1. tetragonal BiOI (P4/nmm), at a temperature of 300 K: r²SCAN+rVV10 lattice thermal conductivity (κ<sub>l</sub>) along [100] 3.7 W/m-K, lattice contribution to the b-axis thermal conductivity 3.7 W/m-K, κ<sub>L</sub> along c 0.57 W/m-K
2. 2H graphite (C), at a temperature of 300 K: r²SCAN+rVV10 lattice thermal conductivity (κ<sub>l</sub>) along [100] 1700 W/m-K, lattice contribution to the b-axis thermal conductivity 1700 W/m-K, κ<sub>L</sub> along c 9.4 W/m-K; vs observed: thermal conductivity = 2000 W/(m K) (graphite, in the basal plane, 300 K), thermal conductivity = 5.71 W/(m K) (graphite, along c, 300 K, pyrolytic)
3. NiSbAsO<sub>6</sub> (P-31c), at a temperature of 300 K: r²SCAN+U phonon thermal conductivity 13 W/m-K, isotopically pure κ<sub>ph</sub> 13 W/m-K, lattice thermal conductivity κ<sub>L</sub> for 100 nm grains 7.6 W/m-K, lattice thermal diffusivity α<sub>L</sub> 4.7 mm²/s, constant-volume heat capacity 2.76 MJ/(m³ K), C<sub>v</sub>-weighted anharmonic phonon linewidth as % of frequency 1.0
4. SrGa<sub>2</sub>(P<sub>2</sub>O<sub>7</sub>)<sub>2</sub> (P-1), at a temperature of 600 K: DFT-r2SCAN lattice thermal conductivity (κ<sub>l</sub>) along [100] 1.9 W/m-K, lattice contribution to the b-axis thermal conductivity 2.0 W/m-K, κ<sub>L</sub> along c 1.6 W/m-K
5. SrHfO<sub>3</sub> (Pnma), at a temperature of 600 K: DFT-r2SCAN phonon thermal conductivity 2.5 W/m-K, isotopically pure κ<sub>ph</sub> 2.5 W/m-K, lattice thermal conductivity κ<sub>L</sub> for 100 nm grains 2.2 W/m-K, lattice thermal diffusivity α<sub>L</sub> 0.87 mm²/s, constant-volume heat capacity 2.86 MJ/(m³ K), C<sub>v</sub>-weighted anharmonic phonon linewidth as % of frequency 6.2
6. AlMoO<sub>4</sub> (Cmmm), at a temperature of 300 K: r²SCAN+U lattice thermal conductivity (κ<sub>l</sub>) along [100] 23 W/m-K, lattice contribution to the b-axis thermal conductivity 18 W/m-K, κ<sub>L</sub> along c 24 W/m-K
7. rhombohedral BiFeO3 (R3c), at 300 K: r²SCAN+U lattice thermal conductivity (κ<sub>l</sub>) along [100] 3.9 W/m-K, lattice contribution to the b-axis thermal conductivity 3.9 W/m-K, κ<sub>L</sub> along c 3.7 W/m-K; vs observed: thermal conductivity = 2.17 W/(m K) (295 K, optothermal Raman thermometry)
8. Na<sub>4</sub>BaCl<sub>6</sub> (Cmcm), at a temperature of 300 K: r²SCAN+rVV10 lattice thermal conductivity (κ<sub>l</sub>) along [100] 1.7 W/m-K, lattice contribution to the b-axis thermal conductivity 0.95 W/m-K, κ<sub>L</sub> along c 1.0 W/m-K